Mg4HfSnO8 (F-43m) was studied in WC, where its computed lowest direct band-gap energy E$_{dir}$ equals 2.437 eV. Al$_2$AsSb (R3m, rhombohedral) was studied in TPSSh, where its computed lowest direct band-gap energy E$_{dir}$ equals 1.182 eV. NaAu2AlF6 (R-3) (on the lattice of NaAg2AlF6) was studied in MS-B86bl, where its computed lowest direct band-gap energy E$_{dir}$ equals 1.096 eV. Within vdW-DF2, BaLuO$_6$Br (P312, trigonal) (under an applied pressure of 9 GPa) is found to have a computed lowest direct band-gap energy E$_{dir}$ of 0.515 eV. Within HSE06, RbKH$_2$ (R3m, rhombohedral) is found to have a computed lowest direct band-gap energy E$_{dir}$ of 4.228 eV. Ba$_3$Sr$_4$O$_7$ (Immm, orthorhombic) (-3.6% strain along the [001] axis, no transverse cell relaxation) was studied in PBEsol0+SOC, where its computed lowest direct band-gap energy E$_{dir}$ equals 4.314 eV. Within r²SCANh, indium(II) oxide (InO) (I4/mmm, tetragonal) ((001) in-plane biaxial strain of +2%, no out-of-plane cell relaxation) is found to have a computed lowest direct band-gap energy E$_{dir}$ of 1.274 eV. Within evGW@r²SCAN, CdIn$_2$SiN$_4$ (I$\bar{4}$2m, tetragonal) (under an applied pressure of 10 GPa) is found to have a computed lowest direct band-gap energy E$_{dir}$ of 2.486 eV. ScGaAl$_2$N$_4$ (Pm, monoclinic) was studied in DSH, where its computed lowest direct band-gap energy E$_{dir}$ equals 4.806 eV. Within DD-RSH-CAM+SOC, NaLi$_2$BiI$_6$ (R3, rhombohedral) ((0001) in-plane biaxial strain of +3%, no out-of-plane cell relaxation) is found to have a computed lowest direct band-gap energy E$_{dir}$ of 2.972 eV. ZnAl2Se4 (I-42m) (-1% biaxial strain in the (110) plane) was studied in HISS, where its computed lowest direct band-gap energy E$_{dir}$ equals 3.514 eV, its energy relative to the unstrained structure equals 1.694 meV/atom and its average in-plane stress (tensile positive) equals -1.160 GPa. As measured, unstrained ZnAl2Se4 (I-4) has a band gap of 3.52 eV (13 K, optical energy gap). Within DD-PBE0, orthorhombic beryllium silicon nitride is found to have a computed lowest direct band-gap energy E$_{dir}$ of 7.307 eV. LiCuGa$_2$Se$_2$S$_2$ (C2, monoclinic) (biaxially strained by +2.4% in the (010) plane) was studied in DD-RSH-CAM, where its computed lowest direct band-gap energy E$_{dir}$ equals 3.050 eV. Within rSCAN, Ca$_2$GeSe$_3$ (P$\bar{3}$m1, trigonal) is found to have a computed lowest direct band-gap energy E$_{dir}$ of 1.850 eV. GaAlInB$_2$N$_5$ (Cm, monoclinic) (biaxially strained by -2.4% in the (001) plane) was studied in PBEsol+D3(BJ), where its computed lowest direct band-gap energy E$_{dir}$ equals 1.989 eV. LaScN₂ (P3m1) was studied in M06, where its computed lowest direct band-gap energy E$_{dir}$ equals 1.757 eV. Within DD-RSH-CAM, HfSnGe$_2$O$_8$ (Pmmm, orthorhombic) is found to have a computed lowest direct band-gap energy E$_{dir}$ of 4.667 eV. Within PBEsol0, HfAuGa (F$\bar{4}$3m, cubic) (biaxially strained by +3% in the (001) plane) is found to have a computed lowest direct band-gap energy E$_{dir}$ of 1.681 eV. Cs$_2$RuO$_2$Cl$_4$ (I4/mmm, tetragonal) was studied in DD-RSH-CAM, where its computed lowest direct band-gap energy E$_{dir}$ equals 5.319 eV. Within GLLB-SC, molybdic anhydride-II (biaxially strained by +3% in the (001) plane) is found to have a computed lowest direct band-gap energy E$_{dir}$ of 4.734 eV. As measured, MoO3 (orthorhombic alpha-MoO3, Pnma) has a smallest direct gap of 3.2 eV (nanostructure, diffuse reflectance spectroscopy). Within HSE06, TlSbTeO$_6$ (P312, trigonal) is found to have a computed lowest direct band-gap energy E$_{dir}$ of 3.118 eV. Within HSE06, ScAlN$_2$ (I4$_1$/amd, tetragonal) (biaxially strained by -0.75% in the (001) plane) is found to have a computed lowest direct band-gap energy E$_{dir}$ of 2.230 eV. titanium disulphide (TiS$_2$) (P4$_2$/mnm, tetragonal) (under an applied pressure of 6 GPa) was studied in HISS (remark: doubtful), where its computed lowest direct band-gap energy E$_{dir}$ equals 0.534 eV. Within DD-r²SCANH, RbY2TlS4 (P-6m2) (on the lattice of RbY2TlSe4) is found to have a computed lowest direct band-gap energy E$_{dir}$ of 4.000 eV.